Computed values

* NbHfC$_2$ in P4/nmm, 2:2 superlattice: DFT (PBEsol) formation energy per atom -0.82 eV per atom
* ZnNaN in F$\bar{4}$3m: DFT (PBEsol) formation energy per atom 0.22 eV per atom
* Ta$_2$ZrC$_3$ in P$\bar{3}$m1: r2SCAN meta-GGA formation energy per atom -0.88 eV per atom
* A15 SnNb$_3$ in Pm$\bar{3}$n: rev-vdW-DF2 formation energy per atom -0.08 eV per atom; vs measured: NbSn0.3333 (alloy, Pm-3n): formation enthalpy -0.1678 eV/atom (298 K, Knudsen effusion mass spectrometry at high temperature)
* VTiC$_2$ in P4/mmm: DFT-LDA formation energy per atom -0.73 eV per atom
* FeSi-type AlPt: DFT (PBEsol) formation energy per atom -1.06 eV per atom; vs measured: formation enthalpy -47.95 kcal/mol (298 K)
* Sc$_4$AsP$_3$ in Pm$\bar{3}$m: DFT (PBEsol) formation energy per atom -1.52 eV per atom
* TiZr$_2$N in P6$_3$/mmc: r2SCAN meta-GGA formation energy per atom -0.93 eV per atom
* Li$_2$NaAs in Fm$\bar{3}$m: DFT (PBEsol) formation energy per atom -0.60 eV per atom
* NbTiVN$_3$ in I4mm: r2SCAN meta-GGA formation energy per atom -1.40 eV per atom
* NbVIr6 in Fm-3m: DFT (PBE) formation energy per atom -0.53 eV per atom
* NiLaBN in P4/nmm: DFT (PBE) formation energy per atom -0.96 eV per atom
* TaHf$_2$C$_2$N in P$\bar{3}$m1: SevenNet-l3i5 (machine-learned potential) formation energy per atom -1.22 eV per atom
* NbCo2Cu in P4/mmm: DFT (PBEsol) formation energy per atom -0.03 eV per atom
* Na$_4$H$_3$F in Pm$\bar{3}$m: DFT (PBE) formation energy per atom -0.90 eV per atom
* AlRu$_3$ in Immm: DFT (PBEsol) formation energy per atom -0.12 eV per atom